DFT results

Task: estimate the rev-vdW-DF2 result for NiV2O6 [C2/m].
Answer: volume 12.0 Å³ per atom
In experiments on NiV2O6 (P-1), the volume is 10.88 Å³/atom (diffraction).

Task: estimate the PET-MAD-S 1.6 (machine-learned potential) result for HfTiS4 [Pc].
Answer: volume 18.6 Å³ per atom

Q: What does r2SCAN+rVV10 give for RuV2WO10 [Pmn21]?
A: The volume is 15.3 Å³ per atom.

Q: What does DFT-r2SCAN give for C [Fd-3m]?
A: The volume is 5.6 Å³ per atom.
Experimentally, it has a volume of 5.67 Å³/atom (323 K, diffraction).